Q: What does r2SCAN meta-GGA give for B₂C₂Th (space group P4/mbm)?
A: The shear modulus of elasticity is 146 GPa and the Young's modulus is 354 GPa.

Task: estimate the r2SCAN+rVV10 result for La₄O₁₉Re₆ (space group I23).
Answer: calculated bandgap 0.0 eV
As measured, it has a band gap of 0 eV (KSbO3-type cubic, metallic, no gap).

Q: What does r2SCAN meta-GGA give for AlGaLaO₆Sm(010) (space group Pc) (remark: 4f levels left out)?
A: The valence band maximum below the vacuum level is 6.1 eV.

Q: What does r2SCAN with independent particles and r2SCANh's gap give for Ca₈Ge₁₅O₄₀Pt (space group Cm) (gap: own, wavelength: 589, thickness: 500)?
A: The optical absorption coefficient α at 589 nm is 0.00 per μm, the theoretical maximum solar cell efficiency for a film 500 nm thick is 1.2 % and the ion-clamped dielectric constant within the independent-particle approximation (IPA) is 3.67.

Q: What does r2SCAN meta-GGA give for KNaSr2Ti2Ta2N8 (space group Pm)?
A: The net magnetization is 0.0 μB/atom.

Q: What does r2SCAN meta-GGA give for CCaN₁₃Si₈Y₃ (space group P3)?
A: The net magnetization is 0.0 μB/atom.

Task: estimate the r2SCAN meta-GGA result for CsC₆O₃NH₄ (space group P2₁/c).
Answer: cell volume per atom 13 A^3/atom
In the lab, it shows a volume of 12.73 Å³/atom (296 K, diffraction).

Task: estimate the HSE06 hybrid DFT result for VO(AsO₄) (vanadyl arsenate) (space group P4/n).
Answer: calculated direct band gap 3.86 eV and calculated fundamental gap including spin–orbit effects 3.61 eV

Q: What does r2SCAN+rVV10 give for the (021) surface of Pr3IrTe4 (space group Cc) (remark: may be polar)?
A: The surface energy γ is 0.8 J/m2.

Q: What does r2SCAN meta-GGA give for double perovskite CaMoO₆Sr₂?
A: The calculated density is 4.90 g/cm3, the E_hull (compound itself excluded from the hull) is -21 meV per atom and the cohesive energy of the solid is 5.77 eV per atom.

Q: What does r2SCAN meta-GGA give for MnNi₂Pt₃(113) (space group P4/mmm)?
A: The energy of oxygen adsorption with the regularized-restored SCAN (r²SCAN) functional is 0.19 eV.

Q: What does r2SCAN meta-GGA give for BCa₈Mn₁₅P₁₅Si(010) (space group P1)?
A: The surface energy γ is 0.9 J/m2.